DFT results

- Ta3MoSe8 in Imm2, +1% uniaxial strain along [100]: r2SCAN+D3(BJ) volume per atom 21.9 A^3/atom
- ZrPtS4 in P2/c: MACE-MPA-0+D3(BJ) (machine-learned potential) energy difference ΔE with respect to the P2/m ordered configuration -16.78 meV per atom
- NiAs-type AlAs in P63/mmc, +1% biaxial strain in the (0001) plane: AM05 volume per atom 18.2 A^3/atom; vs experimental value: unstrained AlAs (F-43m): volume 22.67 Å³/atom (diffraction)
- BaFePtO₆ in #163, no spin: r2SCAN-L DOS within ~0.4 eV of E_F 0.770 states/eV per atom, relative energy vs. the run started from ferromagnetic order 618.6 meV per Fe atom
- Au3In4Sn in P4mm, on the lattice of Cu3In4Sn: r²SCAN (remark: doubtful) DOS within ~0.2 eV of E_F 0.356 states/eV per atom
- molybdenum (Mo) in #194: PBEsol+SOC DOS within ~0.2 eV of E_F 1.284 states/eV per atom, ⟨v_F⟩ 5.089 10⁵ m/s, structural energy difference ΔE relative to the bcc phase 446.7 meV per atom
- tetrafluoroethylene (C₂F₄) in #14, at 2 GPa: GW (G0W0 from r2SCAN) computed lowest direct bandgap 8.954 eV
- Pd₅Ag₂Te in #107, -1.2% uniaxial strain along [001]: HISS DOS within ~0.2 eV of E_F 0.222 states/eV per atom, total energy per atom referenced to zero strain 0.671 meV per atom, σ (uniaxial, tension positive) -1.181 GPa
- Te₃Se₄ in #12, at 3 GPa: LDA (remark: doubtful: it relaxed to a cell whose proportions differ from the given one's by over 8%) volume per atom 26.0 A^3/atom
- Sn₂BiSbS₅ in #36, on the lattice of Sn2BiSbSe5: HSE computed lowest direct bandgap 1.139 eV
- Au₂CuIn in #59: optB88-vdW DOS within ~0.2 eV of E_F 0.304 states/eV per atom
- Zn₂SbNi₃O₈ in #166: optPBE-vdW (remark: not the ground state) volume per atom 11.1 A^3/atom
- Ca₂CdH₆ in #139: SevenNet-l3i5 (machine-learned potential) (remark: doubtful: it relaxed to a cell whose proportions differ from the given one's by over 8%) heat of formation -0.24 eV/atom
- TlAuS₂ in #63: WC hole effective mass m_h* harmonically averaged over directions 1.121 m_e
- NiAgPd₂In₂ in #156: r²SCAN volume per atom 16.3 A^3/atom
- NiRu7 in P-6m2, -1% biaxial strain in the (10-10) plane: GGA-PBEsol DOS within ~0.2 eV of E_F 1.085 states/eV per atom, total energy per atom referenced to zero strain 5.613 meV per atom, direction-averaged in-plane stress σ_ip (positive for tension) -6.714 GPa
- brookite titanium dioxide in #61, +2.25% shear strain between [010] and [001]: CHGNet 0.3.0 (machine-learned potential) total energy per atom referenced to zero strain 0.832 meV per atom, shear stress τ 1.161 GPa
- BaAgCuBi₂ in #129: HSE12 computed bandgap energy 0.00 eV
- Sc4In3N7 in I4/mmm, I4/mmm order with 19% unlike pairs: GGA-PBEsol (remark: doubtful: the gap is so narrow that the bands may be crossed or inverted) computed bandgap energy 0.04 eV
- Ge2SeTe, sheet, -0.75% biaxial strain in its plane: LDA (remark: doubtful) valence band maximum below the vacuum level 4.22 eV
- Fe4IrPd3 in P4/mmm: r²SCAN heat of formation -0.10 eV/atom
- Hg7O3Cl2 in Pbcm, +2% biaxial strain in the (001) plane, other dimensions held: r²SCAN (remark: without LO-TO splitting) top zone-centre optical mode 543 cm^-1
- Al₂B₄NAs₅ in #8: r²SCAN (remark: doubtful: the gap is so narrow that the bands may be inverted) conduction-band effective mass 0.35 m_e
- zinc-blende tantalum nitride in #216: PET-MAD-S 1.6 (machine-learned potential) ΔE relative to the WC-type structure 508.4 meV per atom
- MgIn2Se2Te2 in C2, -3.6% biaxial strain in the (001) plane: OFR2 conduction-band effective mass 0.17 m_e
- Ni₃Sn₄ in #12, -2.4% uniaxial strain along [100]: GGA-PBEsol (remark: doubtful: the average over energy may be far from the value at the Fermi level itself, and can even change the other way) DOS within ~0.2 eV of E_F 0.403 states/eV per atom
- InGaO3 in P61, -1% uniaxial strain along [0001]: GLLB-SC computed lowest direct bandgap 4.428 eV; vs experimental value: unstrained InGaO3 (β-Ga2O3 type, C2/m): band gap 3.3 eV (approximate)
- Cs₃RhF₆ in #12, -1% uniaxial strain along [010]: r²SCAN total energy per atom referenced to zero strain 0.229 meV per atom, σ (uniaxial, tension positive) -0.242 GPa
- Pt₅PdS₁₂ in #12, +1.6% uniaxial strain along [100], other dimensions held: r2SCAN+D3(BJ) total energy per atom referenced to zero strain 2.711 meV per atom, σ (uniaxial, tension positive) 2.929 GPa
- FePt2Zn in P4/mmm, -1.2% biaxial strain in the (001) plane: GGA-PBEsol volume per atom 13.6 A^3/atom
- WRu in #221: HISS volume per atom 14.9 A^3/atom
- Ta₂GaCl₆ in #12, -1.5% biaxial strain in the (001) plane: rev-vdW-DF2 computed bandgap energy 0.00 eV